Computed values

Ti2S2SeTe (P3m1, No. 156) by optB88-vdW → volume 22.1 Å³ per atom
Ti2W3 (R-3m), +3% biaxial strain in the (0001) plane by MACE-MPA-0 (machine-learned potential) → volume 16.7 Å³ per atom
WMoRh2 (P4/mmm, No. 123) by PBEsol → volume 14.4 Å³ per atom
K2Ba2AsP (P-4m2, No. 115) by MACE-MPA-0 (machine-learned potential) → volume 38.1 Å³ per atom
FeCr2S4 (C2/m), at 3 GPa by HSE06 → volume 13.1 Å³ per atom [experimental value: FeCr2S4 (Fd-3m) at ambient pressure: volume 17.85 Å³/atom (diffraction)]
VCo (P2/m) by r2SCAN+rVV10 → volume 11.3 Å³ per atom
Ga2Al2AsSb3 (P3m1, No. 156), biaxial ε∥ = -2%, (11-20) plane by PET-MAD-S 1.6 (machine-learned potential) → volume 27.0 Å³ per atom
hexagonal ZnTe (P63mc, No. 186), +0.75% [11-20] uniaxial strain by PET-OMat-S (machine-learned potential) → volume 29.7 Å³ per atom [experimental value: unstrained ZnTe (P63mc): volume 27.59 Å³/atom (diffraction)]
Tl2BaSn2Te4 (C2/m, No. 12), +1.5% [010] uniaxial strain by MACE-MPA-0 (machine-learned potential) → volume 38.5 Å³ per atom
InBiS (C2/m, No. 12) by HSE06+D3(BJ) → volume 27.3 Å³ per atom
K3NaSe2 (P-4m2, No. 115) by PBEsol → volume 34.3 Å³ per atom
NbRu4Mo (P-6m2, No. 187) by PBEsol → volume 14.4 Å³ per atom
LiSrP (P-6m2, No. 187), biaxial ε∥ = +1.2%, (11-20) plane by PBEsol → volume 22.2 Å³ per atom
Mg2ZnO3 (Immm, No. 71) by MS-PBEl → volume 10.8 Å³ per atom
Y2O3 (P63/mmc, No. 194) by MACE-MPA-0 (machine-learned potential) → volume 15.7 Å³ per atom [experimental value: Y2O3 (Ia-3): volume 15.07 Å³/atom (298 K, diffraction)]
Ba2InO3F (P4/nmm, No. 129) by r2SCAN+D3(BJ) → volume 17.2 Å³ per atom